Calculated properties

Within AM05, chalcopyrite MgP2Si ([110] axis strained uniaxially by +2%) is found to have a calculated band gap of 1.1 eV. In experiments on unstrained MgP2Si (chalcopyrite, I-42d), the band gap is 2.34 eV (UV-vis-NIR transmittance). Within GGA-PBEsol, tetragonal AlSiSrZn2 in I4mm is found to have a resistivity times mean free path, ρλ (in the basal plane) of 17.12 10⁻¹⁶ Ω m², a resistivity times mean free path, ρλ (along c) of 36.66 10⁻¹⁶ Ω m², a Poisson's ratio (Hill average) of 0.203, a longitudinal speed of sound in a polycrystal of 5.283 km/s, a transverse speed of sound in a polycrystal of 3.226 km/s and an elastic Debye temperature of 395.7 K. monoclinic Bi2Rh in C2/m was studied in HSE, where its volume equals 24 Å³ per atom. In experiments on Bi2Rh (P21/c), the volume is 24.14 Å³/atom (diffraction). Within HSE, hexagonal AlNi2Y in P63/mmc (cell parameters taken from ScNi2Al) is found to have a density of states within about 0.2 eV of the Fermi level of 0.425 states/eV per atom. rhombohedral HfN2Y in R-3m was studied in optB88-vdW (remark: without LO-TO splitting), where its highest zone-center phonon equals 552 cm⁻¹. Within GGA-PBEsol, tetragonal In3La in I4/mmm is found to have a resistivity times mean free path, ρλ (in the basal plane) of 11.99 10⁻¹⁶ Ω m² and a resistivity times mean free path, ρλ (along c) of 10.71 10⁻¹⁶ Ω m². Within r²SCAN, tetragonal AgAu2Ga in P4/mmm is found to have a volume of 17 Å³ per atom. tetragonal Mg2OS in I-42d was studied in HSE, where its highest zone-centre vibration of the computed cell equals 495.6 cm⁻¹. Ru2RhAl3 in Cmmm was studied in HSE, where its formation energy equals -1.1 eV per atom. rhombohedral Cd3Hg2Se2Te3 in R3m was studied in HLE16 (remark: doubtful: the gap is so narrow that the bands may be inverted), where its hole mass (harmonic mean over directions) equals 0.154 m_e. Within MS-B86bl, orthorhombic MoSe8TiW2 in Pmm2 (shear strain of +0.75% between the [010] and [100] directions) is found to have a density of states within about 0.4 eV of the Fermi level of 0.321 states/eV per atom. rhombohedral GaGePb in R-3m was studied in r²SCAN, where its volume equals 28 Å³ per atom.